Formula & Space group & Theory & Remark & Compression modulus [GPa] & observed \\
\hline
HfTaNb6 & Amm2 & GGA-PBEsol & - & 172 & - \\
cubic NiIn2 & Fm-3m & GGA-PBEsol & - & 94 & - \\
tetragonal Nb2Rh3Zn & P4/mmm & SevenNet-l3i5 (machine-learned potential) & - & 182 & - \\
KNbO3 & Pm-3m & GGA-PBEsol & - & 190 & KNbO3 (Amm2): bulk modulus = 142 GPa (high-pressure X-ray diffraction) \\
NiSiO3 & C2/c & rigid-ion Morse (force field) & - & 97 & - \\
monoclinic TiVNi2Si3Ge & C2/m & MACE-MPA-0 (machine-learned potential) & doubtful: it relaxed to a cell whose proportions differ from the given one's by over 8% & 169 & - \\
TaNb3W4 & I4mm & PET-OMat-S (machine-learned potential) & - & 226 & - \\
tetragonal TiCo2Pt & P4/mmm & HSE06 hybrid DFT & - & 252 & - \\